With PBEsol, we obtain for As2Sb2S3Te3 (space group Cm) a directional harmonic mean hole mass ⟨1/mh*⟩⁻¹ of 0.593 m0.
Calculations on Al2Se3 (aluminum selenide) (space group R-3c, no. 167) (in the Al2S3 lattice) with LDA yield a directional harmonic mean hole mass ⟨1/mh*⟩⁻¹ of 0.441 m0.
Calculations on Bi2O3 (space group Fd-3m) with rev-vdW-DF2 yield a directional harmonic mean hole mass ⟨1/mh*⟩⁻¹ of 3.121 m0.
Calculations on NbW2ReSe8 (space group Pmm2, no. 25) with PBE yield a directional harmonic mean hole mass ⟨1/mh*⟩⁻¹ of 0.973 m0.
With PBE, we obtain for TiSiO4 (titanium orthosilicate) (space group Pmma, no. 51) (remark: doubtful) a directional harmonic mean hole mass ⟨1/mh*⟩⁻¹ of 1.335 m0.
With PBE, we obtain for NaInTe2 (space group I4/mcm, no. 140) (pressure: 1 GPa) a directional harmonic mean hole mass ⟨1/mh*⟩⁻¹ of 0.474 m0.
Calculations on Al2B3N3P2 (space group Cm, no. 8) with PBE yield a directional harmonic mean hole mass ⟨1/mh*⟩⁻¹ of 0.439 m0.
Calculations on Mg2CdZnO4 (space group P4/mmm, no. 123) with mBJ (remark: doubtful) yield a directional harmonic mean hole mass ⟨1/mh*⟩⁻¹ of 0.819 m0.
Calculations on WS2 (space group P63/mmc) (+4.5% shear strain between [11-20] and [0001]) with GFN1-xTB (tight binding) yield a directional harmonic mean hole mass ⟨1/mh*⟩⁻¹ of 0.635 m0, an energy relative to the unstrained structure of 1.228 meV/atom and a shear component of the stress tensor of 0.465 GPa. When WS2 (single layer, P63/mmc) is measured, the hole mass is 0.4 m_e (monolayer, film, 110 K, ARPES).
Calculations on a sheet of Hf2SnTiS8 with PBEsol yield a directional harmonic mean hole mass ⟨1/mh*⟩⁻¹ of 0.329 m0.
With PBEsol, we obtain for ordered Sn1.5Ge1.5N4 (space group Pm, no. 6) (+2.25% (001) biaxial strain, out-of-plane dimension fixed) (remark: doubtful) a directional harmonic mean hole mass ⟨1/mh*⟩⁻¹ of 6.989 m0.
Calculations on ordered AlP0.75As0.25 (space group Amm2, no. 38) (uniaxial ε_[010] = +2.4%, ε⊥ = 0) with r²SCAN yield a directional harmonic mean hole mass ⟨1/mh*⟩⁻¹ of 0.338 m0, an energy relative to the unstrained structure of 5.960 meV/atom and an applied uniaxial stress (σ > 0 for tension) of 3.702 GPa.
Calculations on LaHf2TaO8 (space group I-4, no. 82) (in the LuHf2TaO8 lattice) with SCAN yield a directional harmonic mean hole mass ⟨1/mh*⟩⁻¹ of 2.236 m0.
With GFN1-xTB (tight binding), we obtain for ordered MoS1.75Se0.25 (space group Cm, no. 8) (remark: doubtful: it relaxed to a cell whose proportions differ from the given one's by over 8%) a directional harmonic mean hole mass ⟨1/mh*⟩⁻¹ of 1.215 m0.
Calculations on ordered AlSe0.75S0.25 (space group Cm, no. 8) (in the Ga4Se3S lattice) with rev-vdW-DF2 yield a directional harmonic mean hole mass ⟨1/mh*⟩⁻¹ of 0.408 m0.
With PBEsol, we obtain for ScAl3O6 (space group R-3, no. 148) (remark: doubtful) a directional harmonic mean hole mass ⟨1/mh*⟩⁻¹ of 1.259 m0.
With PBEsol, we obtain for ordered Mg0.5Zn0.5O (space group P3m1, no. 156) ((0001) plane strained biaxially by -1.2%) a directional harmonic mean hole mass ⟨1/mh*⟩⁻¹ of 0.805 m0, an energy relative to the unstrained structure of 2.913 meV/atom and an average of the two in-plane principal stresses (tension taken as positive) of -3.105 GPa.
With PBE, we obtain for InAlGa2O6 (space group R3, no. 146) (+1% uniaxial strain parallel to [1-100]) (remark: doubtful) a directional harmonic mean hole mass ⟨1/mh*⟩⁻¹ of 1.628 m0.
With PBEsol, we obtain for BiSbO4 (bismuth antimonate) (space group Cmmm, no. 65) ((001) plane strained biaxially by +0.8%) a directional harmonic mean hole mass ⟨1/mh*⟩⁻¹ of 0.687 m0, an energy relative to the unstrained structure of 1.274 meV/atom and an average of the two in-plane principal stresses (tension taken as positive) of 2.035 GPa.
With vdW-DF2, we obtain for PbZnSSe (space group P3m1) (+1.5% uniaxial strain along [1-100], other dimensions held) (remark: doubtful: the gap is so narrow that the bands may be inverted) a directional harmonic mean hole mass ⟨1/mh*⟩⁻¹ of 0.301 m0.
Calculations on Na3AlF6 (sodium hexafluoroaluminate) (space group Fm-3m, no. 225) with PBEsol (remark: doubtful) yield a directional harmonic mean hole mass ⟨1/mh*⟩⁻¹ of 3.411 m0.
With PBEsol, we obtain for ordered GaP0.4As0.6 (space group R3m, no. 160) ((0001) plane strained biaxially by -4.5%) a directional harmonic mean hole mass ⟨1/mh*⟩⁻¹ of 0.159 m0, an energy relative to the unstrained structure of 53.40 meV/atom and an average of the two in-plane principal stresses (tension taken as positive) of -9.258 GPa.
Calculations on InFe3O6 (space group R3) with LDA yield a directional harmonic mean hole mass ⟨1/mh*⟩⁻¹ of 1.773 m0 and a highest spin magnetic moment among all atomic sites of 3.943 Bohr magnetons.
Calculations on ordered In0.4Al0.6N (space group R-3m, no. 166) (+2.4% (0001) biaxial strain, out-of-plane dimension fixed) with PBE yield a directional harmonic mean hole mass ⟨1/mh*⟩⁻¹ of 0.800 m0, an energy relative to the unstrained structure of 18.27 meV/atom and an average of the two in-plane principal stresses (tension taken as positive) of 11.52 GPa.
Calculations on MgCd2ZnTe4 (space group Pm) (at 3 GPa) with r²SCAN yield a directional harmonic mean hole mass ⟨1/mh*⟩⁻¹ of 0.285 m0.
With LDA, we obtain for a sheet of GeS a directional harmonic mean hole mass ⟨1/mh*⟩⁻¹ of 0.373 m0.
With PBE, we obtain for NaLiTaVO6 (space group R3) (+2.4% biaxial strain in the (11-20) plane) a directional harmonic mean hole mass ⟨1/mh*⟩⁻¹ of 3.394 m0.
With r²SCAN, we obtain for 21R-silicon carbide a directional harmonic mean hole mass ⟨1/mh*⟩⁻¹ of 0.599 m0. In the lab, SiC (4H, P63mc) shows a hole mass of 1 m_e (300 K).
With PBEsol, we obtain for BaSrTi2O6 (BST50) (space group P4/mmm, no. 123) (+2% uniaxial strain parallel to [110]) (remark: doubtful) a directional harmonic mean hole mass ⟨1/mh*⟩⁻¹ of 1.143 m0.
Calculations on YScAlN3 (space group P3m1, no. 156) with PBE yield a directional harmonic mean hole mass ⟨1/mh*⟩⁻¹ of 0.422 m0.
Calculations on NaAgH2O2 (space group P21212, no. 18) (+1% uniaxial strain parallel to [100]) with PBEsol (remark: doubtful: the differences between the cells may be largely numerical noise or rounding) yield a directional harmonic mean hole mass ⟨1/mh*⟩⁻¹ of 1.496 m0.
With rev-vdW-DF2, we obtain for Zn2GeO3 (space group P3m1, no. 156) a directional harmonic mean hole mass ⟨1/mh*⟩⁻¹ of 1.945 m0.